compound; space group; case; expt.; method; result
KBa2H2I3; I4mm; -; -; r²SCAN; enthalpy of formation -1.48 eV/atom
PdH (palladium monohydride); P63/mmc; -; -; r2SCAN+rVV10; "maximum plasma frequency over all directions 7.16 eV; largest minus smallest principal plasma frequency 0.65 eV"
Re3SnAs3P3; Fmm2; element: Sn; -; a learned potential, harmonic, on a structure that the potential relaxed and DFT didn't; "frequency of the softest zone-centre optic mode with a machine-learning interatomic potential (negative when imaginary) 103 1/cm; ML-potential frequency of the top Gamma-point phonon excluding the LO shift 405 1/cm; minimum phonon frequency over cell-doubling q-points with a machine-learned interatomic potential (negative values denote imaginary frequencies) 75 1/cm; frequency of the most unstable phonon mode with a machine-learned interatomic potential (negative, or 0 if all modes are stable) 0 1/cm; upper limit of the phonon spectrum predicted by an ML potential 408 1/cm; mean phonon frequency ⟨ω⟩ (MLIP) 230 1/cm"
SmInO3; P63cm; temperature: 300, mass of: Sm, mass: 167.3; -; Boltzmann equation in r2SCAN, with Sm's mass set to 167.3; "average lattice thermal conductivity at 300 K (BTE, r2SCAN) with the atomic mass of one element changed 13.40 W m⁻¹ K⁻¹; r2SCAN Boltzmann-transport lattice thermal conductivity κl along the best-conducting direction at 300 K after mass substitution on one element 13.78 W m⁻¹ K⁻¹; r2SCAN BTE phonon thermal conductivity κph in the direction of poorest heat conduction at 300 K, with one element assigned a different mass 13.21 W m⁻¹ K⁻¹; κL,max/κL,min at 300 K (r²SCAN, BTE, mass of one element modified) 1.04; direction-averaged κL at 300 K without isotope scattering (r2SCAN phonon BTE, modified atomic mass for one element) 13.76 W m⁻¹ K⁻¹; mean fractional linewidth ⟨Γ/ω⟩ at T = 300 K from the phonon BTE (r2SCAN, one element assigned a different mass) 1.7 %"
Sr2CdCl4F2; P-4m2; -; -; r2SCAN+D3; enthalpy of formation -2.87 eV/atom
Sr3Mg3CuHg2; P-62m; -; -; PBEsol, quasi-harmonic to first order; "αL (directional mean, 300 K, PBEsol) 22.7 ppm/K; average Grüneisen parameter at 300 K (PBEsol) 1.54; PBEsol thermal pressure coefficient at 300 K 2.32 MPa/K"
LaGePO6; P312; temperature: 300, grain: 20; -; Boltzmann equation in PET-MAD, on a structure that the potential relaxed and DFT didn't; "MLIP-BTE ⟨κ_lat⟩ at 300 K 9.46 W m⁻¹ K⁻¹; lattice thermal conductivity (LTC) along the highest-LTC direction, MLFF-based BTE, 300 K 10.13 W m⁻¹ K⁻¹; MLIP-BTE phonon thermal conductivity at 300 K, minimised over all directions 8.13 W m⁻¹ K⁻¹; κL,max/κL,min at 300 K (MLIP, BTE) 1.25; mean lattice contribution to the thermal conductivity at 300 K with all elements monoisotopic (Boltzmann equation, machine-learnt potential) 9.52 W m⁻¹ K⁻¹; avg. phonon linewidth/frequency (300 K, BTE, ML potential) 1.3 %"
AlSnF5; P21; -; -; HSE06; calculated band-gap energy 5.48 eV
Rb4LiBiSe; R3m; -; -; HSE06; calculated band-gap energy 0.41 eV
Li2BaMg2Ge2; R-3m; -; volume = 22.88 Å³/atom (298 K, diffraction); r2SCAN+rVV10; average volume per atom 22.6 Å3/atom
Ni3GeSb; P-6m2; -; -; r²SCAN; "solar absorptance of a flat surface 46 %; −Re(ε)/Im(ε) at a wavelength of 532 nm 0.00; spectral reflectance at 532 nm 41 %; T_vis (daylight, 10 nm thick film) 37 %; absolute reflectance anisotropy between polarizations at 532 nm 1 points"
orthorhombic molybdic oxide; -; -; volume = 12.69 Å³/atom (diffraction); r2SCAN+D4; average volume per atom 12.6 Å3/atom
Mg3Ge; Fm-3m; -; -; r2SCAN, from the optical spectrum; free-carrier plasma energy 7.26 eV
chalcopyrite ZnSnAs2; I-42d; -; band gap = 0.67 eV; HSE06; calculated minimum direct band gap 0.76 eV
LN-type zinc tin trioxide; -; -; -; r²SCAN; enthalpy of formation -1.74 eV/atom
KNa2Bi; Fm-3m; -; -; HSE06; calculated minimum direct band gap 0.46 eV
Cs2HfCl6 (caesium hafnium chloride); P-3m1; -; -; r²SCAN; average volume per atom 31.2 Å3/atom
RbTlI3Br; I4mm; -; -; r2SCAN, of the electrons alone, at long wavelengths; birefringence magnitude 0.824
Zr2Nb2MoAl; Cmcm; -; -; r²SCAN; net spin moment 0.00 μB/atom
AlBN2; R-3m; -; -; r²SCAN; "hole effective mass in the heaviest direction 1.148 mₑ; energy separation between the highest and second-highest valence bands at the VBM k-point 0.00 eV"
LiCaF3; Pm-3m; -; -; r²SCAN; "theoretical density 3.42 g cm⁻³; energy above the convex hull of competing phases 158 meV per atom; E_coh 4.92 eV/atom"
CaWO4 (calcium wolframate); P2/c; -; CaWO4 (scheelite, I41/a): density = 6.12 g/cm³ (X-ray density); r2SCAN+rVV10; "theoretical density 6.40 g cm⁻³; energy above the convex hull of competing phases 29 meV per atom; E_coh 6.55 eV/atom"
K2PtTe2; Immm; gap: HSE06; -; the Bethe-Salpeter equation (on r2SCAN's bands); "BSE binding energy of the lowest singlet exciton 0.413 eV; energy offset ΔE of the lowest optically bright exciton from the lowest singlet state 395 meV"
LiSbS2; Cc; -; -; a calculation of effective masses (r2SCAN on HSE06's structure, without spin-orbit coupling); "average effective mass of holes 0.32 mₑ; DOS effective mass of electrons mde 1.47 mₑ; lightest principal electron mass 0.12 mₑ; heaviest principal electron mass 3.92 mₑ; CB to CB+1 separation ΔE at the CBM k-point 1.74 eV; hole density-of-states effective mass 0.74 mₑ"
niggliite (PtSn); -; -; formation enthalpy = -117.2 kJ/mol (298 K, direct calorimetry); r²SCAN; enthalpy of formation -0.61 eV/atom
K3TaS4; I-43m; -; K3TaS4 (Pnma): volume = 29.71 Å³/atom (293 K, diffraction); r²SCAN; average volume per atom 29.2 Å3/atom
LiBa2AgH6; P4/mmm; -; -; HSE06; "calculated minimum direct band gap 1.47 eV; theoretical density 4.88 g cm⁻³; energy above the convex hull of competing phases 32 meV per atom"
KTeSe; C2/c; -; -; HSE06; calculated band-gap energy 1.18 eV
CsNb3Te6; P-1; -; -; r²SCAN; calculated band-gap energy 0.00 eV
Ti2Be; I4/mcm; -; -; PET-MAD, harmonic (on a structure that the potential relaxed and DFT didn't); "frequency of the softest zone-centre optic mode with a machine-learning interatomic potential (negative when imaginary) -194 1/cm; ML-potential frequency of the top Gamma-point phonon excluding the LO shift 764 1/cm; minimum phonon frequency over cell-doubling q-points with a machine-learned interatomic potential (negative values denote imaginary frequencies) -194 1/cm; frequency of the most unstable phonon mode with a machine-learned interatomic potential (negative, or 0 if all modes are stable) -194 1/cm; upper limit of the phonon spectrum predicted by an ML potential 770 1/cm"
Li5La3; P4/mmm; -; -; r²SCAN; average volume per atom 27.1 Å3/atom
Zr6RuSb2; P-6; -; -; r²SCAN; net spin moment 0.00 μB/atom